DFT results

| compound | space group | theory | bulk modulus B_0 [GPa] | measured |
|---|---|---|---|---|
| calcium platinum oxide Ca3PtO4 | No. 139 | GGA-PBEsol | 118 | - |
| strontium rhodium phosphide SrRhP | No. 194 | GGA-PBEsol | 93 | - |
| SrPd2P2 | P4/mmm | GGA-PBEsol | 108 | - |
| LaCuO2 | P63/mmc | SevenNet-0 (machine-learned potential) | 97 | LaCuO2 (delafossite, rhombohedral, R-3m): bulk modulus = 154 GPa (powder, high-pressure XRD) |
| indium gallium aluminum phosphide InGaAlP3 | No. 186 | GGA-PBEsol | 78 | - |
| InAlPBi | P2221 | PET-OMAD-S (machine-learned potential) | 51 | - |
| Al3SbS4Se2 | No. 8 | GGA-PBEsol | 24 | - |
| NbRu2 | P-6m2 | PET-OMAD-S (machine-learned potential) | 243 | - |
| intermetallic Ba4ZnCd3Sn4 | No. 44 | GGA-PBEsol | 36 | - |
| intermetallic Ta2Ru | No. 139 | GGA-PBEsol | 256 | - |
| MoWGe2Si2 | Cmmm | PET-OMAD-S (machine-learned potential) | 195 | - |
| intermetallic Ti5V3 | No. 123 | GGA-PBEsol | 134 | - |
| CdSe (cadmium selenide) | No. 36 | GGA-PBEsol | 52 | CdSe (P63mc): bulk modulus = 53.2 GPa (ultrasonics) |
| yttrium niobium vanadium oxide Y2NbVO8 | No. 119 | GGA-PBEsol | 137 | - |
| PbGe3Se2Te2 | No. 8 | PET-OMat-S (machine-learned potential) | 30 | - |
| fcc strontium | - | PET-OMAD-S (machine-learned potential) | 12 | bulk modulus = 12 GPa |
| calcium cadmium magnesium silicide CaCdMgSi2 | No. 119 | GGA-PBEsol | 61 | - |
| indium gallium aluminum nitride InGaAlN3 | No. 25 | GGA-PBEsol | 172 | - |
| L12 NbZn3 | - | DFT-LDA | 152 | - |
| CdGaAlSTe2Se | No. 1 | PET-MAD-S 1.6+D3(BJ) (machine-learned potential) | 37 | - |
| beta-tellurium trioxide | - | PET-OMAD-S (machine-learned potential) | 89 | - |
| intermetallic Mg3Ca | No. 225 | PET-OMAD-S (machine-learned potential) | 30 | - |
| intermetallic Zr2AgIn | No. 65 | GGA-PBEsol | 111 | - |
| intermetallic RuAl2 | No. 63 | PET-OMAD-S (machine-learned potential) | 164 | - |